Simulation summary

- TiNiCuZn [P4mm, #99], (110) surface plane, t_film = 4.3 Å: PBEsol (remark: doubtful: it includes the strain energy of another functional's geometry) γ_surf 1.61 J/m²
- TiSi (titanium monosilicide), (010) film, slab thickness of about 8 Å: PBE near-Fermi-level density of states (DOS, window half-width ≈ 0.2 eV) 0.867 states/eV per atom
- Al3PAs2 [Imm2]: PBEsol unit-cell parameter a 3.967 Å, cell parameter along the b axis 11.90 Å, unit-cell parameter c 5.609 Å, crystallographic density Dx 3.284 g cm⁻³, mean nearest-neighbor separation 2.401 Å, average distance from Al to its 4 nearest neighbors 2.429 Å
- Ga5P3AsSb [Cm, #8], neutral Ga-site vacancy (site 5 of 5), periodic cell with 30 atoms: HSE03 (remark: doubtful) total magnetic moment per cell 1 μ_B
- ordered MoS1.75Se0.25 [P3m1, #156]: GFN1-xTB (tight binding) (remark: doubtful: it relaxed to a cell whose proportions differ from the given one's by over 8%) single-crystal elastic constant C13 11.16 GPa, single-crystal elastic constant C33 78.89 GPa, single-crystal elastic constant C44 6.71 GPa, νH 0.302
- NiO8ICl [R3, #146]: rVV10 average volume per atom 14.2 Å^3/atom
- ordered GaP0.5As0.5 [C2, #5]: r²SCAN average volume per atom 21.5 Å^3/atom
- CGeSi4 [Imm2, #44], (100) surface plane, t_film = 3.6 Å: PBE ionization energy 4.38 eV
- Zr3CN2 [P-3m1, #164], neutral B at an interstitial site, periodic cell with 24 atoms: PBEsol near-Fermi-level density of states (DOS, window half-width ≈ 0.4 eV) 0.272 states/eV per atom
- GeSc2Se2Te2 [Imm2, #44], (100) surface plane, t_film = 8.5 Å: PBE γ_surf 0.20 J/m²
- Ti3ZrO8 [Pmm2], neutral O vacancy (site 5 of 6), 48-atom cell, from the pure elements: MACE-MPA-0+D3(BJ) (machine-learned potential) formation enthalpy 4.44 eV
- InP (indium(III) phosphide): PBE0@PBE theoretical Eg (direct) 1.985 eV [experimental value: band gap 1.35 eV (sphalerite, at Γ)]
- NbAl12 [Im-3, #204], (001) surface plane, t_film = 11.4 Å: PBE near-Fermi-level density of states (DOS, window half-width ≈ 0.2 eV) 0.430 states/eV per atom
- InGaAlSb3 [Imm2], neutral Ga-on-In antisite, 30-atom cell: PBEsol average outward breathing displacement of the defect's nearest neighbours -0.131 Å, greatest distance moved by any host atom 0.137 Å
- WS3 (tungsten trisulphide) [P4/ncc, #130], sheet, 1 ML: HSE06@PBE E_vac − E_CBM 4.29 eV
- Sn2SiC [R3m, #160], (11-20) surface plane, t_film = 7.7 Å: PBE near-Fermi-level density of states (DOS, window half-width ≈ 0.2 eV) 0.328 states/eV per atom
- SnGe [I-4m2]: MACE-MPA-0 (machine-learned potential) average volume per atom 28.5 Å^3/atom
- GeSi2N4 [I-42d], neutral N vacancy, 28-atom cell, from the pure elements: r²SCAN (remark: doubtful: it includes the strain energy of another functional's geometry) formation enthalpy 4.70 eV
- TiNI, O substituting for N in a sheet, 1 in 8: PBEsol (remark: doubtful) workfunction 4.74 eV
- YNbO4 (yttrium orthoniobate) [P2/c, #13]: HSE06@PBE theoretical Eg (direct) 5.792 eV [experimental value: YNbO4 (monoclinic fergusonite, C2/c): band gap 4.55 eV (powder, UV-vis diffuse reflectance)]
- ordered Zr0.4Ti0.6N [R-3m, #166], vanadium substituting for Ti (site 1 of 2), 1 out of 12: PBEsol near-Fermi-level density of states (DOS, window half-width ≈ 0.4 eV) 0.384 states/eV per atom
- PbCdSSe [R3m, #160]: r2SCAN+rVV10 unit-cell parameter a 4.018 Å, unit-cell parameter c 20.97 Å
- CaAsP2 [C2/m, #12]: TPSS theoretical electronic band gap 0.00 eV
- zinc-blende CdS [F-43m], (110) surface, 12.4 Å film: PET-OMat-S (machine-learned potential) γ_surf 0.35 J/m²